* Ga3AlN4 [No. 215]: HSE06@PBE calculated band gap E_g 3.4 eV; vs lab value: Ga3AlN4 (alloy, P63mc): band gap = 3.95 eV (film, 106 nm, 300 K, spectroscopic ellipsometry)